Zr2MnPt9 [P4/mmm] / DFT (PBEsol) / c13 197.1 GPa / c33 346.6 GPa / c44 133.2 GPa / largest atomic spin magnetic moment 3.950 μB / polycrystalline Poisson's ratio ν (Hill average) 0.314 / longitudinal acoustic velocity (polycrystalline average) 4.662 km s⁻¹
ordered In0.5Ga0.5Sb [P3m1] / r2SCAN meta-GGA / lattice parameter a 4.473 Å / length of lattice vector c 7.399 Å / mass density 5.546 g cm⁻³ / average nearest-neighbor distance 2.710 Å
RhSn intermetallic [Pnma] / r2SCAN meta-GGA / volume 18.8 Å³/atom; vs observed: RhSn (P213): volume = 16.90 Å³/atom (diffraction)
Sr2MgGeN [P2_1/m] / DFT (PBEsol) / bulk modulus B 37 GPa
magnesium cadmium tin selenide Mg2CdSnSe4 [C2] / HSE06 hybrid DFT (remark: doubtful: it includes the strain energy of another functional's geometry) / ΔE vs. Pmm2 order 4.365 meV/atom
Ca [I4/mmm] / PBEsol+D3 (remark: doubtful) / volume 40.2 Å³/atom; vs observed: Ca (Fm-3m): volume = 43.63 Å³/atom (299 K, diffraction)
tin vanadium fluoride SnVF5 [Immm], antiferromagnetic order between adjacent (001) planes / LDA+U / net spin moment 0.00 μ_B/atom
Ag2Cu7 [Immm] / MACE-MPA-0 (machine-learned potential) / ΔHf 0.05 eV atom⁻¹